Q: What does HSE06 give for zinc-blende GaN (F-43m, #216)?
A: The calculated E_gap is 2.8 eV.
Experimentally, it has a band gap of 3.3 eV (zincblende, 0 K, direct).

Q: What does HSE06@PBE give for Na2HgI4 (I-4, #82) ((001) biaxial strain, ε = -1%)?
A: The calculated Eg (direct) is 3.212 eV.

Q: What does r²SCAN give for Ge2BiSbS5 (Cm, #8) (-1.5% [001] uniaxial strain)?
A: The strain energy is 1.111 meV atom⁻¹ and the uniaxial stress (tension positive) is -0.900 GPa.

Task: estimate the AM05 result for rutile TiO2 ((001) biaxial strain, ε = +0.5%).
Answer: strain energy 0.435 meV atom⁻¹ and half-trace of the in-plane stress tensor (compression negative) 1.750 GPa

Task: estimate the vdW-DF-C09 result for BiAs (R3m, #160) (lattice parameters set to BiSb values) (remark: without LO-TO splitting).
Answer: highest phonon wavenumber at q = 0 (without LO–TO splitting) 141 cm⁻¹

Q: What does PBEsol give for GeSi3O8 (Cmmm, #65)?
A: The total (electronic + ionic) dielectric constant is 11.

Task: estimate the SevenNet-0 (machine-learned potential) result for Na2Li2TeSe (R3m).
Answer: lowest Γ-point phonon frequency excluding acoustic modes (imaginary reported as negative) 57.53 cm⁻¹

Task: estimate the r²SCAN result for In2GaAlO6 (P-6m2) (+2% biaxial strain in the (0001) plane, other dimensions held).
Answer: strain energy 12.07 meV atom⁻¹ and half-trace of the in-plane stress tensor (compression negative) 8.339 GPa

Q: What does PBEsol give for Ba2AlTaO6 (Fm-3m, #225)?
A: The atomic volume is 13 Å³ per atom.

Q: What does PBE give for CaLu2Co3Ga8 (Immm, #71)?
A: The lattice parameter along the a axis is 4.099 Å, the b is 9.678 Å and the c lattice constant is 12.12 Å.

Q: What does PBE give for Sr2TiPbO6 (P4/mmm, #123)?
A: The second-order elastic constant C33 is 251.1 GPa and the second-order elastic constant C44 is 65.09 GPa.

Q: What does PBEsol give for NaYbSe2 (R-3m, #166)?
A: The lattice parameter along the a axis is 4.020 Å, the c lattice constant is 20.68 Å, the mass density is 6.093 g/cc and the mean NN distance is 2.846 Å.
Measurements on NaYbSe2 (R-3m) find a = 4.054, c = 20.746 Å (phase I, rhombohedral, hexagonal axes, powder, synchrotron XRD).

Task: estimate the PBEsol result for RuNbN2 (I41/amd, #141) (lattice parameters set to TiNbN2 values).
Answer: mean NN distance 2.125 Å and ⟨d⟩ from the Ru site to its 6 NNs 2.139 Å

Task: estimate the PBEsol result for Zn3InGaO6 (R3m, #160) (at p = 3 GPa).
Answer: volume change -1.782 %

Q: What does PBEsol give for SrPbZr2O6 (I-42m, #121) ((001) biaxial strain, ε = -1.5%) (remark: doubtful)?
A: The reciprocal of the direction-averaged inverse hole effective mass is 1.304 m0.

Q: What does r²SCAN give for a 2D form of PbI2?
A: The electron affinity (EA) is 3.8 eV.